{"compound": "trigonal YLaO3", "space_group": "P3m1", "system": "under uniaxial strain of +3% in the [11-20] direction, other dimensions fixed", "method": "DFT (PBEsol)", "elastic strain energy [meV atom⁻¹]": 8.355, "uniaxial stress (tension positive) [GPa]": 6.261}
{"compound": "LiCdP", "space_group": "F-43m", "system": "on the lattice of LiZnP", "method": "DFT (PBEsol)", "ε(0)": 13.0}
{"compound": "tetragonal FeCoSe2", "space_group": "P-4m2", "method": "DFT-LDA", "remark": "doubtful", "electronic density of states near the Fermi level (within about 0.2 eV) [states/eV per atom]": 0.489}
{"compound": "monoclinic VCr2As2I2", "space_group": "C2/m", "system": "-1% biaxial strain parallel to (001)", "method": "SevenNet-0 (machine-learned potential)", "mean atomic volume [Å³ per atom]": 22.9}
{"compound": "cubic In", "space_group": "Im-3m", "method": "DFT (PBE)", "crystal density [g/cc]": 6.978, "mean NN distance [Å]": 3.286, "unit cell dimension a [Å]": 3.795, "average distance from the In site to its 8 nearest neighbors [Å]": 3.286, "lab value": "In (face-centred tetragonal, I4/mmm): density 7.3 g/cm³ (293 K)"}
{"compound": "Cs2LiLaF6", "space_group": "Fm-3m", "method": "BLYP", "mean atomic volume [Å³ per atom]": 19.8}
{"compound": "cubic TiPbO3", "space_group": "Pm-3m", "system": "lattice parameters set to PbZrO3 values", "method": "DFT (PBEsol)", "remark": "doubtful", "average electron effective mass [m0]": 0.75}
{"compound": "MnP-type CrP", "system": "-4.5% biaxial strain parallel to (100)", "method": "r2SCAN meta-GGA", "electronic density of states near the Fermi level (within about 0.2 eV) [states/eV per atom]": 0.603, "elastic strain energy [meV atom⁻¹]": 65.89, "mean biaxial stress (tension positive) [GPa]": -20.57}
{"compound": "trigonal ReSnS3Se", "space_group": "P3m1", "method": "MACE-MPA-0 (machine-learned potential)", "remark": "doubtful: it includes the strain energy of another functional's geometry", "ΔH_f [eV per atom]": -0.08}
{"compound": "rhombohedral Be2KBO3F2", "space_group": "R32", "system": "under 15 GPa pressure", "method": "DFT (PBEsol)", "remark": "without LO-TO splitting", "highest optical phonon frequency at Γ [cm-1]": 1313}
{"compound": "rhombohedral Al2InYO6", "space_group": "R32", "system": "-2% biaxial strain parallel to (0001)", "method": "PET-OMAD-S+D3(BJ) (machine-learned potential)", "mean atomic volume [Å³ per atom]": 9.6}
{"compound": "Sn4S5Se3", "space_group": "Cm", "system": "+0.8% uniaxial strain along [100]", "method": "MACE-MPA-0 (machine-learned potential)", "mean atomic volume [Å³ per atom]": 25.4}
{"compound": "tetragonal TiCuLi2NaSe4", "space_group": "P-42m", "method": "DFT (PBE)", "average electron effective mass [m0]": 1.23}
{"compound": "orthorhombic YbSi", "space_group": "Cmcm", "system": "+1.6% axial strain in the [100] direction", "method": "WC", "remark": "doubtful", "Fermi-surface average of v_F [10⁵ m/s]": 0.678}
{"compound": "trigonal AlYScN3", "space_group": "P3m1", "method": "DFT-LDA", "mean atomic volume [Å³ per atom]": 11.0}
{"compound": "trigonal Cd2SSe", "space_group": "P3m1", "method": "DFT (PBEsol)", "ΔH_f [eV per atom]": -0.60}
{"compound": "GeSnSe4", "system": "2D form, both in-plane lattice constants changed by +3.2%", "method": "r2SCAN meta-GGA", "VBM depth below vacuum [eV]": 6.41}
{"compound": "wurtzite AlSb", "space_group": "P63mc", "system": "+0.5% biaxial strain in the (11-20) plane", "method": "DFT (PBEsol)", "mean atomic volume [Å³ per atom]": 29.5, "lab value": "unstrained AlSb (F-43m): volume 28.86 Å³/atom (diffraction)"}
{"compound": "tetragonal Zr3HfO8", "space_group": "P-4m2", "system": "+3% biaxial strain parallel to (001), zero out-of-plane strain", "method": "rSCAN", "calculated energy gap [eV]": 4.12}
{"compound": "Sn2SSe3", "system": "2D form", "method": "DFT (PBEsol)", "directionally averaged hole effective mass (harmonic mean) [m0]": 0.390}
{"compound": "triclinic ZnCdMgO3", "space_group": "P1", "system": "Cm ordering, 56% unlike pairs", "method": "DFT (PBEsol)", "relative energy taking the Cm atomic ordering with 50% unlike-species pairs as zero [meV atom⁻¹]": -20.43}
{"compound": "monoclinic HfTi2O5", "space_group": "Cm", "method": "MACE-MPA-0 (machine-learned potential)", "Hill shear modulus [GPa]": 40.15, "Young's modulus E in the Hill approximation [GPa]": 106.9}
{"compound": "rhombohedral PtMn3N", "space_group": "R-3m", "system": "+3% biaxial strain parallel to (10-10)", "method": "DFT (PBEsol)", "lattice strain Δd/d_0 of the (10-10) planes [%]": -3.576}
{"compound": "trigonal MnMoP2", "space_group": "P-3m1", "method": "SCAN", "magnetic moment [μ_B/atom]": 0.53}
{"compound": "monoclinic Nb3TaP4", "space_group": "Pm", "system": "-0.5% axial strain in the [001] direction", "method": "AM05", "electronic density of states near the Fermi level (within about 0.2 eV) [states/eV per atom]": 0.698}
{"compound": "orthorhombic Sn2HfPb3O9", "space_group": "Cmmm", "system": "lattice parameters set to Pb3HfTi2O9 values", "method": "r2SCAN meta-GGA", "remark": "doubtful", "average electron effective mass [m0]": 0.30}
{"compound": "GaSe", "system": "2D form, uniaxially strained in-plane by +3%, normal to a shortest lattice vector, remaining dimensions unchanged", "method": "MACE-MPA-0 (machine-learned potential)", "remark": "without LO-TO splitting", "highest optical phonon frequency at Γ [cm-1]": 275}
{"compound": "HfMoTe4", "space_group": "Pmn21", "method": "DFT-LDA", "electronic density of states near the Fermi level (within about 0.4 eV) [states/eV per atom]": 0.541}
{"compound": "cubic CuCdPdEu", "space_group": "F-43m", "method": "SevenNet-0 (machine-learned potential)", "ΔH_f [eV per atom]": -0.33}
{"compound": "orthorhombic Mg3SeTe2", "space_group": "Imm2", "system": "+0.75% biaxial strain parallel to (010)", "method": "CHGNet 0.3.0 (machine-learned potential)", "elastic strain energy [meV atom⁻¹]": 0.377, "mean biaxial stress (tension positive) [GPa]": 0.269}
{"compound": "trigonal ZnCuO2", "space_group": "P3m1", "method": "r2SCAN meta-GGA", "ΔH_f [eV per atom]": -1.03}
{"compound": "rhombohedral AlGaN2", "space_group": "R3m", "system": "+1% biaxial strain parallel to (0001)", "method": "PET-MAD-S 1.6 (machine-learned potential)", "mean atomic volume [Å³ per atom]": 11.1}